Calculated properties

* InScLa2O6 (No. 14), +3.38% [010]/[001] shear strain: PBE0 calculated band-gap energy 5.75 eV
* hcp zinc: DFT (PBE) a-axis length 2.633 Å, lattice parameter c 5.115 Å, ρ 7.072 g/cm3, mean nearest-neighbor separation 2.633 Å, shortest Zn–X distance (X in the first shell) 2.633 Å, maximum first-shell Zn–neighbour separation r_max 2.975 Å [observed: a = 2.66, c = 4.93 Å, density 7.13 g/cm³ (distorted hcp)]
* VSSe, 2D form: DFT (PBE) mean nearest-neighbor separation 2.402 Å, thickness excluding van der Waals radii 3.251 Å, a-axis length 3.262 Å, cell parameter along the b axis 5.670 Å, average distance from the V site to its 6 nearest neighbors 2.426 Å
* hafnia (HfO2) (No. 137), -3% (110) biaxial strain, out-of-plane dimension fixed: HSE06@PBE calculated band-gap energy 6.32 eV [observed: unstrained HfO2 (monoclinic, P21/c): band gap 5.8 eV]
* LuYO3 (No. 156), -2% equibiaxial strain in (0001): DFT (PBE) cell volume per atom 13.2 Å^3/atom
* Hf2Zr3O10 (R-3m), at 5 GPa: DFT (PBE) ΔV/V -1.960 %
* fcc iron: PET-OMat-S (machine-learned potential) (remark: not the ground state) cell volume per atom 10.3 Å^3/atom [observed: volume 11.89 Å³/atom (diffraction)]
* NbSTe (P3m1), P3m1 order with 20% unlike pairs: PBE+D3(BJ) (remark: doubtful) average DOS within approximately ±0.4 eV of the Fermi level 0.752 states/eV per atom